{"compound": "(010) CaLaCrMoO6 surface", "space_group": "Pc", "method": "r²SCAN", "semi-local DFT electron affinity (EA) [eV]": 3.68, "semilocal ionisation potential IP = E_vac − EV [eV]": 3.91}
{"compound": "TaFeGe", "space_group": "Pnma", "system": "(101) surface, no spin", "method": "PBEsol", "γ_surf [J/m2]": 2.36}
{"compound": "Ba6Mg7F26", "space_group": "Immm", "system": "(011) surface", "method": "r²SCAN", "γ_surf [J/m2]": 0.70}
{"compound": "MnNi5", "space_group": "Cmmm", "method": "r²SCAN", "highest magnetic moment on any atom [μ_B]": 3.53, "saturation magnetic polarisation Js [T]": 1.24, "absolute DOS spin polarization at EF [%]": 50, "lowest energy among non-FM spin configurations, referenced to FM [meV per magnetic atom]": 54}
{"compound": "Na4CoO3", "space_group": "Cc", "method": "HSE06", "computed energy gap [eV]": 2.79}
{"compound": "MgAuF5", "space_group": "P-1", "method": "r²SCAN", "modulus of rigidity [GPa]": 22, "Young's modulus E [GPa]": 56}
{"compound": "(001) Cs2Bi4Se7 surface", "space_group": "P21/m", "method": "r²SCAN", "γ_surf [J/m2]": 0.22}
{"compound": "In2Te2Se", "space_group": "Cc", "method": "r2SCAN+rVV10", "volume per atom [Å3/atom]": 33.9}
{"compound": "Ag2MgGeTe4", "space_group": "I-42m", "method": "evGW0 from r2SCAN", "smallest direct gap from eigenvalue self-consistent GW0 [eV]": 0.97}
{"compound": "LaPt2Al", "space_group": "Pnma", "method": "r²SCAN", "volume per atom [Å3/atom]": 20.8}
{"compound": "RaNb8O14", "space_group": "Pbam", "system": "neutral O-site vacancy (VO), O-rich conditions", "method": "r²SCAN", "defect formation enthalpy ΔHf [eV]": 4.93}
{"compound": "langasite-type La3Ga5SnO14", "method": "r2SCAN with spin-orbit coupling, ΔSCF scaled to measurement", "A-band excitation energy of Bi(III) [eV]": 3.999}
{"compound": "SrRu2O6", "space_group": "P-31m", "method": "HSE06", "computed smallest valence-to-conduction band separation at the same k-point [eV]": 2.48, "experiment": "band gap = 0.4 eV (single crystal, 10 K, Ru L3 RIXS)"}
{"compound": "CoTaTe2", "space_group": "P21/c", "method": "a learned potential, on slabs that it relaxed and DFT didn't", "average surface energy of the equilibrium crystal shape from slabs relaxed with a machine-learned potential rather than DFT [J/m2]": 0.45, "Wulff area fraction of the main facet family from slabs relaxed with a machine-learning potential but not with DFT [%]": 70, "equilibrium morphology flatness from MLFF-optimised slabs without DFT re-optimisation": 4.8, "equilibrium morphology elongation (slabs optimised with an ML potential, not with DFT)": 1.1, "sphericity of the equilibrium crystal shape from slabs relaxed with a machine-learning potential rather than DFT": 0.63}
{"compound": "rock-salt CaO", "space_group": "Fm-3m", "method": "r2SCAN+rVV10", "calculated density [g/cm³]": 3.41, "energy above the convex hull of competing phases [meV per atom]": -976, "cohesive energy Ec [eV/atom]": 5.81, "experiment": "density = 3.32 g/cm³ (lime, cubic), cohesive energy = 5.5 eV per atom (cubic, atomization enthalpy at 298 K, thermochemical cycle)"}
{"compound": "LiSr3Pd", "space_group": "P-1", "method": "r²SCAN", "net spin moment [μ_B/atom]": 0.00}